Calculated properties

With PET-OMat-S (machine-learned potential), we obtain for LaYN2 (P4/nmm) (4 + 4 superlattice) a cell volume per atom of 16.9 Å³/atom.
Calculations on intermetallic CoPtCu (C2/m, monoclinic) with PBEsol yield a cell volume per atom of 12.5 Å³/atom.
With r²SCAN, we obtain for BaSrSn$_2$N$_4$ (barium strontium tin nitride) (P222$_1$, orthorhombic) (2 + 2 superlattice) a cell volume per atom of 17.8 Å³/atom.
With PET-OMat-S (machine-learned potential), we obtain for tungsten tetraboride (Immm, orthorhombic) a cell volume per atom of 8.6 Å³/atom. Measurements on WB4 (P63/mmc) find a volume of 7.42 Å³/atom (diffraction).
With LDA, we obtain for Sc2Ag2Cu2InGa (P-4m2) (1 + 1 superlattice) a cell volume per atom of 15.9 Å³/atom.
Calculations on Cd$_3$Zn$_3$Se$_2$Te$_4$ (Pm, monoclinic) with PET-MAD-S 1.6 (machine-learned potential) yield a cell volume per atom of 29.6 Å³/atom.
Calculations on FeMoCoPt (P4/nmm) (1 + 1 superlattice) with BEEF-vdW yield a cell volume per atom of 13.7 Å³/atom.
With MACE-MPA-0+D3(BJ) (machine-learned potential), we obtain for BaSr$_2$TeSe$_2$ (Cc, monoclinic) a cell volume per atom of 34.2 Å³/atom.